r²SCAN gives SrRhF6 (space group R-3) (remark: without LO-TO splitting) a highest Γ-point phonon frequency of 600 cm-1.
r²SCAN gives tetragonal VTl2F4 (space group I4/mmm, No. 139) (under biaxial strain of +2.4% in the (001) plane) (remark: without LO-TO splitting) a highest Γ-point phonon frequency of 396 cm-1.
GGA-PBEsol predicts that cubic TiRu2 (space group Fd-3m, No. 227) (using the TiCo2 cell parameters) (remark: without LO-TO splitting) has a highest Γ-point phonon frequency of 533 cm-1.
BLYP predicts that tetragonal Ba4SSe3 (space group P4/mmm, No. 123) (remark: without LO-TO splitting) has a highest Γ-point phonon frequency of 187 cm-1.
MACE-MPA-0 (machine-learned potential) gives tetragonal Ti2PdAu3 (space group P4mm, No. 99) (remark: without LO-TO splitting) a highest Γ-point phonon frequency of 235 cm-1.
r2SCAN+D3(BJ) predicts that monoclinic HfZrS2Te2 (space group Cm, No. 8) (under biaxial strain of -1% in the (100) plane) (remark: without LO-TO splitting) has a highest Γ-point phonon frequency of 312 cm-1.
HSE06+D3 gives Bi2S2BrI (space group Pmm2) (remark: without LO-TO splitting) a highest Γ-point phonon frequency of 230 cm-1.
r²SCAN predicts that epsilon-titanium(II) oxide (under biaxial strain of -1.6% in the (10-10) plane) (remark: without LO-TO splitting) has a highest Γ-point phonon frequency of 602 cm-1.
r2SCAN+D3(BJ)-ATM gives ScCu2GaO4 (space group P-3m1) (remark: without LO-TO splitting) a highest Γ-point phonon frequency of 759 cm-1.
PET-MAD-S 1.6 (machine-learned potential) gives RbIF (space group I4/mmm) (on the lattice of CsIF) (remark: without LO-TO splitting) a highest Γ-point phonon frequency of 262 cm-1.
GGA-PBEsol gives monoclinic CsRbAs2F8 (space group C2, No. 5) (remark: without LO-TO splitting) a highest Γ-point phonon frequency of 626 cm-1.
HSE06 gives cubic Ba2RuTlO6 (space group Fm-3m, No. 225) (remark: not the ground state; without LO-TO splitting) a highest Γ-point phonon frequency of 772 cm-1.
r²SCAN gives β-wolfram (under biaxial strain of +1.2% in the (110) plane) (remark: without LO-TO splitting) a highest Γ-point phonon frequency of 244 cm-1.
GGA-PBEsol predicts that GeS2 (space group Fdd2) (+4.5% shear strain between [001] and [010]) (remark: without LO-TO splitting) has a highest Γ-point phonon frequency of 428 cm-1.
GFN1-xTB (tight binding) gives Sn3Ge5 (space group P-4m2) (remark: without LO-TO splitting) a highest Γ-point phonon frequency of 233 cm-1.
GGA-PBEsol gives trigonal YGa4AlN6 (space group P3m1, No. 156) (remark: without LO-TO splitting) a highest Γ-point phonon frequency of 756 cm-1.
SevenNet-l3i5 (machine-learned potential) predicts that tetragonal Dy2ScInO (space group P4/mmm, No. 123) (remark: without LO-TO splitting) has a highest Γ-point phonon frequency of 276 cm-1.
SevenNet-0 (machine-learned potential) predicts that tetragonal magnesium germanium diphosphide (space group I-42d, No. 122) (biaxially strained by +2% in the (100) plane, cell otherwise fixed) (remark: without LO-TO splitting) has a highest Γ-point phonon frequency of 316 cm-1.
r²SCAN predicts that tetragonal TiNbVBi (space group I4/mmm, No. 139) (under biaxial strain of -0.5% in the (100) plane) (remark: without LO-TO splitting) has a highest Γ-point phonon frequency of 258 cm-1.
r²SCAN predicts that orthorhombic WMo5 (space group Cmmm, No. 65) (remark: without LO-TO splitting) has a highest Γ-point phonon frequency of 263 cm-1.
r²SCAN predicts that monoclinic zirconium titanate (space group C2, No. 5) (under biaxial strain of +3% in the (001) plane) (remark: without LO-TO splitting) has a highest Γ-point phonon frequency of 637 cm-1. Experiment gives unstrained ZrTiO4 (alloy, Pbcn) a highest zone-centre phonon of 799 cm⁻¹ (Raman spectroscopy).
LDA gives monoclinic InAlTe2 (space group Cm, No. 8) (remark: without LO-TO splitting) a highest Γ-point phonon frequency of 347 cm-1.
r2SCAN+rVV10 predicts that tetragonal Ni5PTe2 (space group I4/mmm, No. 139) (using the Ni5AsTe2 cell parameters) (remark: without LO-TO splitting) has a highest Γ-point phonon frequency of 318 cm-1.
GGA-PBEsol gives orthorhombic AlB3P2As2 (space group Cmm2, No. 35) (using the AlB3P2Sb2 cell parameters) (remark: without LO-TO splitting) a highest Γ-point phonon frequency of 594 cm-1.
r²SCAN gives orthorhombic SiGeO4 (space group Pnc2, No. 30) (remark: without LO-TO splitting) a highest Γ-point phonon frequency of 878 cm-1.
BLYP predicts that MgTaIrZn (space group F-43m) (remark: without LO-TO splitting) has a highest Γ-point phonon frequency of 305 cm-1.
PET-OMat-S (machine-learned potential) gives tetragonal CuRh4Ti5 (space group P4/mmm, No. 123) (remark: without LO-TO splitting) a highest Γ-point phonon frequency of 261 cm-1.
PET-OMat-S (machine-learned potential) predicts that Sn5GeSi3C (space group Cm) (-3% biaxial strain in the (001) plane) (remark: without LO-TO splitting) has a highest Γ-point phonon frequency of 530 cm-1.
SevenNet-0 (machine-learned potential) predicts that monoclinic BaCaNi (space group P21/m, No. 11) (uniaxial [100] strain of -1%) (remark: doubtful: it relaxed to a cell whose proportions differ from the given one's by over 8%; without LO-TO splitting) has a highest Γ-point phonon frequency of 180 cm-1.
r2SCAN+D3(BJ) predicts that hexagonal ScHBr2 (space group P63/mmc, No. 194) (using the LuHBr2 cell parameters) (remark: without LO-TO splitting) has a highest Γ-point phonon frequency of 939 cm-1.
vdW-DF-cx gives rhombohedral rubidium hexachlorozirconate (space group R-3, No. 148) (remark: without LO-TO splitting) a highest Γ-point phonon frequency of 328 cm-1.
HSE06 gives orthorhombic CoAl5 (space group Pmmm, No. 47) (remark: without LO-TO splitting) a highest Γ-point phonon frequency of 438 cm-1.